HISS+SOC gives HfTi₂N₂ (Immm) a density of states within about 0.2 eV of the Fermi level of 0.260 states/eV per atom.
HSEsol gives NiAu (P4/nmm) (remark: doubtful: the cell isn't fully relaxed) a density of states within about 0.2 eV of the Fermi level of 0.349 states/eV per atom, a spin polarisation near the Fermi level of -40.48 % and a largest spin moment on one atom of 0.976 μB.
HSE06 predicts that NbCuZn₂ (P4/mmm) has a density of states within about 0.2 eV of the Fermi level of 0.292 states/eV per atom, a mean Fermi velocity of 7.548 10⁵ m/s, a shear modulus (Hill average) of 64.47 GPa, a Young's modulus (Hill average) of 165.8 GPa, an elastic constant C11 of 223.6 GPa and an elastic constant C12 of 78.17 GPa.
AM05 predicts that FeAl (Imma) has a density of states within about 0.2 eV of the Fermi level of 0.830 states/eV per atom, a mean Fermi velocity of 2.842 10⁵ m/s, a spin polarisation near the Fermi level of -36.99 % and a largest spin moment on one atom of 1.761 μB. Experiment gives FeAl (Pm-3m) an ordered moment of 0 μB (for Fe).
HISS gives Ca₄Fe (Pm-3m) (constrained to the Ca₄Pt lattice) (remark: doubtful: the run may have ended in a false, metastable or unconverged electronic or spin state) a density of states within about 0.2 eV of the Fermi level of 0.655 states/eV per atom, a spin polarisation near the Fermi level of -11.76 % and a largest spin moment on one atom of 2.971 μB.
MGGAC gives SnPbGe₄ (Imm2) (+6.75% [010]/[100] shear strain) a density of states within about 0.2 eV of the Fermi level of 0.085 states/eV per atom.
LDA (VWN) predicts that Pt2NiGa (P4/mmm) (+4.5% shear strain between [001] and [100]) has a density of states within about 0.2 eV of the Fermi level of 0.942 states/eV per atom, a mean Fermi velocity of 2.717 10⁵ m/s and a largest spin moment on one atom of 0.000 μB.
LAK gives Ga₂Al₂N₃As (P3m1) a density of states within about 0.2 eV of the Fermi level of 0.100 states/eV per atom.